Calculated properties

Q: What does HSE06+D3(BJ) give for a 2D sheet of monoclinic ordered Sb2Se1.5Te1.5 (C2/m, No. 12) (2L)?
A: The calculated VBM–CBM gap is 0.67 eV.
In experiments on bulk Sb2Se1.5Te1.5 (alloy), the optical gap is 0.09 eV (optical properties).

Q: What does PET-OMAD-S (machine-learned potential) give for rhombohedral zinc silicon nitride(11-20) surface (R3m, No. 160) (film thickness 6.1 Å)?
A: The surface energy γ is 1.23 J m⁻².

Task: estimate the DFT-LDA result for a 2D sheet of hafnium(IV) selenide.
Answer: ionization potential (IP) 5.89 eV

Task: estimate the HSE06@PBE result for a neutral Ga-on-Al antisite in ZnAlGaSe4 (I-4) (35-atom cell).
Answer: calculated largest energy gap near the Fermi level 2.767 eV and calculated HOMO-LUMO gap 2.767 eV

Task: estimate the WC result for Zn substituting for Al in Ag2GaAlO4 (P-3m1) (1 in 4).
Answer: total magnetization of the cell 0.954 Bohr magnetons and largest single-site spin moment (m_max) 0.071 Bohr magnetons

Task: estimate the PBE+D3(BJ) result for Ga2SeS (P3m1).
Answer: calculated minimum direct band gap 1.122 eV

Q: What does PBE+D3(BJ) give for a 2D sheet of orthorhombic diantimony triselenide (Pnma, No. 62) (1L)?
A: The electron affinity (EA) is 4.35 eV.
Experimentally, Sb2Se3 (Pnma) has an electron affinity of 4.15 eV.

Task: estimate the r²SCAN+D3(BJ) result for a sheet of beta-GaS (P63/mmc) (2 layers).
Answer: electron affinity (EA) 3.76 eV

Q: What does GGA-PBEsol give for rhombohedral CdHgSTe(11-20) surface (R3m, No. 160) (film thickness 4.4 Å)?
A: The average nearest-neighbour interatomic distance is 2.535 Å, the film thickness measured between the outermost atomic centers is 3.025 Å and the shortest interatomic distance is 2.466 Å.

Task: estimate the GGA-PBEsol result for a neutral vacancy on the Sn sublattice (site 1 of 4) in monoclinic ordered Sn0.5Si0.125Ge0.375 (Pm, No. 6) (32-atom supercell).
Answer: mean outward relaxation of the nearest neighbours around the defect -0.508 Å and maximum host-atom displacement Δr_max 0.576 Å

Task: estimate the GGA-PBEsol result for B incorporated on the Si sublattice (next to 1 C) in trigonal SnSi2CGe2 (P3m1, No. 156) (12.5% B-doped, at a (0001) biaxial strain of -2% (ordered structure's axes)).
Answer: cell length a 3.716 Å, c 9.306 Å, average distance from the dopant site to its nearest neighbor 1.603 Å and relative change in volume per atom -0.980 %

Task: estimate the GGA-PBE result for wurtzite zinc monoselenide(11-20) surface (P6_3mc, No. 186) (film thickness 7.9 Å).
Answer: calculated minimum direct band gap 2.215 eV
When bulk ZnSe (wurtzite, P63mc) is measured, the band gap is 2.8 eV (300 K, direct).

Q: What does GGA-PBE give for rhombohedral YLuSe2F2 (R-3m, No. 166) (remark: without LO-TO splitting)?
A: The highest optical phonon frequency at Γ is 414 1/cm.

Task: estimate the GGA-PBEsol result for monoclinic Ir2PtNiSi4 (Pm, No. 6).
Answer: DOS within ~0.4 eV of E_F 0.241 states/eV per atom

Task: estimate the GGA-PBE result for monoclinic triiron tetraselenide.
Answer: volume per atom 16.4 Å^3/atom
In experiments on it, the volume is 17.70 Å³/atom (diffraction).

Q: What does GGA-PBE give for tetragonal Ga3SbS4(100) surface (I4/mmm, No. 139) (film thickness 11.0 Å) (remark: doubtful)?
A: The DOS within ~0.2 eV of E_F is 0.373 states/eV per atom.